Simulation summary

formula; symmetry; case; theory; remark; ionisation energy [eV]; observed
Cd1 Hg1 S3 Zn1; P3m1; (11-20) surface, 6.1 Å thick; HSE06@PBE; -; 6.6; -
Ga1 In1 O3; -; (100)-oriented film, thickness ≈ 13 Å, indices referred to the ordered cell, Gd substituted for the outermost In; r²SCAN; -; 6.2; -
Bi1 Na1 S2; Fdd2; (100) surface, 4.1 Å thick; GGA-PBE; -; 4.9; -
Ge1 S1 Se1 Sn1; Pmc21; isolated sheet, 2-layer; DFT-LDA; doubtful; 4.8; -
rutile CrO2; P42/mnm; (001) surface, 5.8 Å thick; GGA-PBEsol; -; 6.2; -
Pt3TeSSe4; -; sheet; rev-vdW-DF2; doubtful; 5.6; -
Al2 As1 In1 P2; P3m1; (11-20) surface, 8.0 Å thick; DFT-LDA; -; 5.6; -
zinc-blende SiGe; F-43m; (110) surface, 7.8 Å film, hydrogen-capped; optB88-vdW; -; 4.9; -
Sb2Te3; Pnma; sheet, 1 layer; PBE+D4; -; 4.8; -
I1 P1 Zr1; -; isolated sheet; r²SCAN; doubtful; 6.9; -
SbPO4; P21/m; sheet, 1 layer; PBEsol+D3(BJ); -; 6.4; -
orthorhombic GeSe; -; isolated sheet, 2-layer; GGA-PBE; -; 4.5; GeSe (orthorhombic layered, Pnma): ionisation energy = 5.48 eV (XPS)